{"formula": "PbSe", "sg": "R3m", "xc": "r²SCAN", "volume per atom [Å³/atom]": 34, "experimental value": "PbSe (Fm-3m): volume = 28.71 Å³/atom (diffraction)"}
{"formula": "barium lanthanum tin oxide BaLa₂SnO₆", "sg": "R3, rhombohedral", "case": "+3% [0001] uniaxial strain, lateral dimensions fixed", "xc": "r²SCAN", "energy relative to the unstrained structure [meV atom⁻¹]": 4.674, "σ (uniaxial, tension positive) [GPa]": 2.919}
{"formula": "magnesium zinc oxide Mg₂ZnO₃", "sg": "Cc, monoclinic", "case": "(001) in-plane biaxial strain of +2.4%", "xc": "r²SCAN", "ε(0)": 7}
{"formula": "IrAgCu₃ intermetallic", "sg": "Cm, monoclinic", "case": "(001) in-plane biaxial strain of +2.4%", "xc": "r²SCAN", "a-axis length [Å]": 4.753, "b-axis length [Å]": 2.745, "c [Å]": 10.63, "density [g/cc]": 11.88, "average nearest-neighbor distance ⟨dNN⟩ [Å]": 2.584, "min. Ag–1NN distance [Å]": 2.715}
{"formula": "magnesium beryllium mercury sulfide MgBeHg₂S₄", "sg": "I4̄2m, tetragonal", "xc": "HSE", "volume per atom [Å³/atom]": 22}
{"formula": "CaTe", "sg": "F-43m", "xc": "RS-DDH", "calculated band gap [eV]": 4.5, "experimental value": "CaTe (Fm-3m): optical gap = 4.1 eV"}
{"formula": "TiNiCo₅ intermetallic", "sg": "P4/mmm, tetragonal", "xc": "EAM (force field)", "remark": "doubtful: it relaxed to a cell whose proportions differ from the given one's by over 8%", "elastic constant C44 [GPa]": 80.99, "Poisson's ratio from the Hill-averaged bulk and shear moduli": 0.350}
{"formula": "ScAl3N4", "sg": "P3m1", "case": "+0.5% biaxial strain in the (0001) plane", "xc": "GGA-PBEsol", "remark": "without LO-TO splitting", "highest optical phonon frequency at Γ [cm⁻¹]": 790}
{"formula": "Zn3Hg2Te5", "sg": "R3m", "xc": "PBEsol+D3(BJ)", "remark": "doubtful: the gap is so narrow that the bands may be inverted", "hole conductivity effective mass (directional harmonic mean) [m0]": 0.065}
{"formula": "TaAl intermetallic", "sg": "Immm, orthorhombic", "xc": "r²SCAN", "density [g/cc]": 9.990, "average nearest-neighbor distance ⟨dNN⟩ [Å]": 2.695, "a-axis length [Å]": 2.878, "b-axis length [Å]": 5.280, "c [Å]": 9.099, "mean bond length between the Al site and its 8 nearest neighbours [Å]": 2.791}
{"formula": "MgScTi", "sg": "P4/nmm", "xc": "MACE-MPA-0 (machine-learned potential)", "remark": "without LO-TO splitting", "highest optical phonon frequency at Γ [cm⁻¹]": 221}
{"formula": "indium monotelluride (InTe)", "sg": "R3m, rhombohedral", "case": "(0001) in-plane biaxial strain of -4.5%", "xc": "PET-MAD-S 1.6+D3(BJ) (machine-learned potential)", "energy relative to the unstrained structure [meV atom⁻¹]": 33.66, "avg. in-plane stress (+ = tension) [GPa]": -3.630}
{"formula": "cesium cobalt phosphide CsCo₂P₂", "sg": "I4/mmm, tetragonal", "case": "-1.6% [001] uniaxial strain", "xc": "GAM", "volume per atom [Å³/atom]": 20}
{"formula": "palladium nickel antimonide PdNiSb", "sg": "F4̄3m, cubic", "xc": "GGA-PBEsol", "volume per atom [Å³/atom]": 17}
{"formula": "TaPt₄ intermetallic", "sg": "I4/m, tetragonal", "xc": "HSE", "density of states within about 0.2 eV of the Fermi energy [states/eV per atom]": 0.718}
{"formula": "barium silver arsenide BaAg₄As₂", "sg": "R3̄m, rhombohedral", "xc": "LDA", "calculated band gap [eV]": 0.0}
{"formula": "barium lead sulfide BaPb₂S₃", "sg": "P3̄m1, trigonal", "xc": "r²SCAN", "volume per atom [Å³/atom]": 29}
{"formula": "Cs₂SeF₂Cl₄", "sg": "I4/mmm, tetragonal", "case": "+0.75% [110] uniaxial strain", "xc": "GGA-PBEsol", "remark": "without LO-TO splitting", "highest optical phonon frequency at Γ [cm⁻¹]": 449}
{"formula": "Sc₄HfCu intermetallic", "sg": "P4/mmm, tetragonal", "xc": "GGA-PBEsol", "electrical resistivity at 300 K [μΩ·cm]": 88}
{"formula": "selenium dioxide (SeO₂)", "sg": "Ama2, orthorhombic", "xc": "HSE", "calculated band gap [eV]": 5.0}
{"formula": "SrCaAu2Zn2", "sg": "P-3m1", "xc": "LDA", "volume per atom [Å³/atom]": 22}
{"formula": "tantalum tungsten niobium phosphide TaWNb₂P₄", "sg": "Fmm2, orthorhombic", "xc": "GGA-PBEsol", "calculated band gap [eV]": 0.0}
{"formula": "ZnSeF", "sg": "C2", "case": "+2.4% biaxial strain in the (001) plane", "xc": "DD-RSH-CAM", "calculated Eg (direct) [eV]": 3.957}
{"formula": "BaMg₂In₂ intermetallic", "sg": "I4/mmm, tetragonal", "xc": "HSE", "lowest zone-center optical phonon frequency (negative if imaginary) [cm⁻¹]": 68.27}